Computed values

## ordered Hg₀.₅Mg₀.₅Te (No. 186)
MACE-MPA-0 (machine-learned potential) results
volume: 35.8 Å³ per atom

## Al6Se7 (P21/m)
GGA-PBE results
mean distance from the Al site to its first shell of neighbours: 2.696 Å

## erbium niobate (No. 119), +2% (001) biaxial strain
r2SCAN meta-GGA results
net magnetic moment: 0.50 μB per atom

## SnIn (No. 12)
MACE-MPA-0 (machine-learned potential) results
remark: doubtful
volume: 27.4 Å³ per atom

## FeCr₃O₆ (No. 146), -1% (0001) biaxial strain
rigid-ion Morse (force field) results
volume: 9.6 Å³ per atom

## MgHgS2 (R3m)
PET-MAD-S 1.6 (machine-learned potential) results
volume: 24.4 Å³ per atom

## Rh₂Sr₃O₇ (No. 139)
GGA-PBEsol results
volume: 12.8 Å³ per atom

## HfAl₂CaO₆ (No. 123)
MACE-MPA-0+D3(BJ) (machine-learned potential) results
volume: 9.8 Å³ per atom

## ordered GeS₀.₁₂₅Se₀.₈₇₅ (No. 6)
rev-vdW-DF2 results
volume: 23.1 Å³ per atom

## ordered Hg₀.₅Zn₀.₅Se₀.₅Te₀.₅ (No. 160), biaxially strained by +2.4% in the (0001) plane, cell otherwise fixed
Stillinger-Weber (force field) results
lowest optical phonon at the zone centre (negative if imaginary): 56.07 cm⁻¹

## YSc6InN8 (C2/m)
GGA-PBE results
lattice constant a: 10.28 Å
lattice constant b: 4.605 Å
lattice constant c: 9.147 Å
density: 5.016 g/cm³
mean distance to the nearest neighbour: 2.250 Å
β of the conventional cell: 116.4 °

## ordered W₀.₅Mo₀.₅SeTe (No. 187), +0.75% (0001) biaxial strain
PBE+D3(BJ) results
remark: doubtful
hole mass (harmonic mean over directions): 0.581 m_e

## CoBiS₃ (No. 99), -2% uniaxial strain parallel to [001]
r2SCAN meta-GGA results
density of states within about 0.2 eV of the Fermi level: 0.777 states/eV per atom

## Na2NiTiO4 (P2/m), -0.75% biaxial strain in the (100) plane
RPBE+U results
net magnetic moment: 0.25 μB per atom

## ordered Mo₀.₅W₀.₅S₂ (No. 8)
GFN1-xTB (tight binding) results
calculated band gap: 1.43 eV
experimental value: Mo0.5W0.5S2 (alloy, P63/mmc): band gap = 1.4 eV (photoluminescence at ambient conditions)

## MnMg₂As₂O₈ (No. 14)
PBE+U results
formation energy: -2.30 eV per atom

## gallium antimonide
GGA-PBEsol results
remark: without LO-TO splitting
highest zone-center phonon frequency: 220 cm⁻¹
experimental value: highest zone-centre phonon = 225.6 cm⁻¹ (zinc blende, Raman scattering)

## Ru₄HfSrSi₄ (No. 12), -0.8% (010) biaxial strain
RPBE results
calculated band gap: 0.00 eV

## Li2Cu3F6 (C2/m)
GGA-PBE results
lattice constant a: 5.918 Å
lattice constant b: 5.539 Å
lattice constant c: 8.633 Å
density: 3.816 g/cm³
mean distance to the nearest neighbour: 1.876 Å
β of the conventional cell: 101.6 °

## AlB₂N₃ (No. 42)
DFT-LDA results
formation energy: -1.35 eV per atom

## Nb6CN2 (P-31m), P-31m order with 33% unlike pairs
DFT-LDA results
remark: doubtful: it includes the strain energy of another functional's geometry
energy relative to the P312 order: 6.008 meV/atom

## ordered Ge₀.₁₂₅Si₀.₈₇₅C (No. 6)
PET-OMAD-S+D3(BJ) (machine-learned potential) results
formation energy: -0.22 eV per atom

## NiFeP (No. 6), +1% (010) biaxial strain
GGA-PBE results
longest distance from Fe to its first shell of neighbours: 2.720 Å
strain normal to the (010) plane: -1.135 %

## SnInLiO₄ (No. 26)
MACE-MPA-0 (machine-learned potential) results
lowest optical phonon at the zone centre (negative if imaginary): 42.85 cm⁻¹

## Al₇P₄As₃ (No. 160), R3m ordered phase, 14% dissimilar pairs
GGA-PBE results
density: 2.902 g/cm³
mean distance to the nearest neighbour: 2.410 Å
lattice constant a: 3.961 Å
lattice constant c: 67.93 Å

## Ga₂EuS₂Se₂ (No. 6)
PET-OMat-S (machine-learned potential) results
lowest optical phonon at the zone centre (negative if imaginary): 42.20 cm⁻¹

## Al₆MoNb (No. 65)
GGA-PBEsol results
elastic Debye temperature: 596.6 K

## ScAsSe₂Te₂ (No. 187)
LDA (VWN) results
remark: doubtful
density of states within about 0.2 eV of the Fermi level: 0.698 states/eV per atom

## cubic perovskite lead titanate
GGA-PBEsol results
volume: 12.1 Å³ per atom
experimental value: PbTiO3 (P4mm): volume = 12.68 Å³/atom (298 K, diffraction)

## Sr2HfTiO6 (I4/m), +1.2% biaxial strain in the (001) plane
PET-OMat-S (machine-learned potential) results
volume: 13.3 Å³ per atom

## Na3OBr (Pm-3m)
GW (G0W0 from PBE) results
calculated smallest direct gap: 3.262 eV

## CdPtC₂ (No. 129)
GGA-PBE results
formation energy: 0.88 eV per atom